crystal  symmetry  case  theory  theoretical band gap [eV]  experimental value
(010) Ag$_{2}$PdO$_{2}$ surface  Immm  film thickness 11.4 Å  HSE03  0.00  -
Na$_{2}$Li$_{2}$InVO$_{6}$  Cm  -  HSEsol  4.03  -
(11$\bar{2}$0) anti-CdCl2-type Cs$_{2}$O surface  -  film thickness 6.2 Å  HSE06@PBE  2.03  bulk Cs2O (R-3m): optical gap 1.65 eV (an indirect edge, at 4.2 K, by optical absorption)
TiSnSe$_{4}$  Pmn2$_{1}$  2D slab, 4 ML  optB88-vdW  0.00  -
PtPdAuIn  Pmm2  -  DFT (PBEsol)  0.00  -
GaAl2P2As  Imm2  (100) surface, 11.7 Å film  HSE06@PBE  1.82  -
ordered W$_{0.75}$Mo$_{0.25}$O$_{2}$  Imm2  -  DFT (r2SCAN)  0.84  -
ordered Al$_{0.75}$Ga$_{0.25}$N  Pm$\bar{3}$m  -  DFT (PBE)  1.88  Al0.75Ga0.25N (alloy, wurtzite, P63mc): band gap 5.25 eV (film, 300 K, deep-UV photoluminescence)
Sc$_{3}$AlO$_{6}$  R3  -  GW (G₀W₀@PBE)  6.65  -
Cr$_{2}$MoB$_{12}$  Immm  -  rSCAN  0.00  -
(10$\bar{1}$0) h-MgO surface  -  film thickness 18.1 Å  HSE06@PBE  4.70  bulk MgO (Fm-3m): band gap 7.77 eV (reflectance)
NaNbO$_{3}$  Pm$\bar{3}$m  -  HSE06@PBE  3.58  band gap 3.29 eV (cubic perovskite)
ordered Ge$_{0.5}$Si$_{0.5}$O$_{2}$  P2$_{1}$  -  HSE06@PBE  6.46  -
(100) ordered In$_{0.5}$Al$_{0.5}$N surface  Pna2$_{1}$  film thickness 14.3 Å  DFT (PBEsol)  1.01  In0.5Al0.5N (alloy, wurtzite, P63mc): optical gap 2.56 eV (film, sputtered on sapphire, degenerate n-type 10^20-10^21 cm-3, Burstein-Moss shifted)
(001) ordered Ge$_{0.25}$Si$_{0.75}$ surface  P2/m  H-passivated thin film, t = 20.1 Å  PBE0@PBE  1.83  -
Si5Ge3  P-43m  -  PBE0  1.88  -